{"formula": "rutile chromium(IV) oxide", "xc": "r2SCAN+U", "d ln M/d ln V": 0.99, "bulk modulus B [GPa]": 243, "expt.": "bulk modulus 235 GPa (powder, high-pressure X-ray diffraction)"}
{"formula": "EuCu2Ge2", "sg": "I4/mmm", "xc": "r²SCAN", "d ln M/d ln V": 0.05, "bulk modulus B [GPa]": 89.2}
{"formula": "cubic Fe₂TaGe", "sg": "Fm3̄m, cubic", "xc": "r²SCAN", "d ln M/d ln V": 2.59, "bulk modulus B [GPa]": 192}
{"formula": "Y6In2C", "sg": "Fm-3m", "xc": "r²SCAN", "d ln M/d ln V": 2.52, "bulk modulus B [GPa]": 60.1}
{"formula": "monoclinic Ba₄Co₆F₁₉", "sg": "C2, monoclinic", "xc": "r2SCAN+U", "d ln M/d ln V": -0.01, "bulk modulus B [GPa]": 65.1}
{"formula": "orthorhombic Ta₄VFe₃", "sg": "Pmmm, orthorhombic", "xc": "r²SCAN", "d ln M/d ln V": 2.62, "bulk modulus B [GPa]": 207}
{"formula": "tetragonal Ti₂In₃", "sg": "P4/m, tetragonal", "xc": "r²SCAN", "d ln M/d ln V": 6.00, "bulk modulus B [GPa]": 86.8}
{"formula": "rhombohedral GdTi₆Sn₄", "sg": "R3̄m, rhombohedral", "xc": "r²SCAN", "d ln M/d ln V": 0.55, "bulk modulus B [GPa]": 99.9}